| Formula | Symmetry | System | observed | Functional | Remark | Result |
|---|---|---|---|---|---|---|
| Li2Zn | P6/mmm | - | - | r2SCAN | - | elastic constant C13 8.39 GPa; elastic constant C33 97.10 GPa; elastic constant C44 9.84 GPa; Poisson's ratio (Hill average) 0.253; longitudinal speed of sound in a polycrystal 4.435 km/s; transverse speed of sound in a polycrystal 2.550 km/s |
| Co3Au | Pm-3m | +3% uniaxial strain along [111] | - | PBEsol | - | lattice constant a 3.669 Å; density 12.57 g/cm³; mean distance to the nearest neighbour 2.563 Å; shortest distance from Co to its first shell of neighbours 2.563 Å; longest distance from Co to its first shell of neighbours 2.626 Å; mean transverse strain -0.606 % |
| TiSnSe₂Te₂ | - | freestanding sheet | - | PBE | - | density of states within about 0.2 eV of the Fermi level 0.329 states/eV per atom |
| Co₂NiRuSi₈ | Pmm2 | - | - | r2SCAN | - | formation energy -0.38 eV per atom |
| InSc₄N₅ | R3̄m | - | - | PBE | - | density 5.137 g/cm³; mean distance to the nearest neighbour 2.264 Å; lattice constant a 3.226 Å; lattice constant c 39.23 Å; mean distance from the In site to its 6 nearest neighbours 2.326 Å |
| HfSeTe | P2₁/m | - | - | optB86b-vdW | doubtful: it includes the strain energy of another functional's geometry | energy relative to the P3m1 order 4.595 meV/atom |
| CuO | P42/mmc | +2.4% uniaxial strain along [001], other dimensions held | unstrained CuO (monoclinic (tenorite), C2/c): highest zone-centre phonon 625 cm⁻¹ (powder, 300 K, Raman spectroscopy) | PBE | without LO-TO splitting | highest zone-center phonon 481 cm⁻¹ |
| Li₂SrTaNbO₇ | I4mm | under uniaxial strain of -3% in the [001] direction | - | MACE-MPA-0 (machine-learned potential) | - | volume 12.2 Å³ per atom |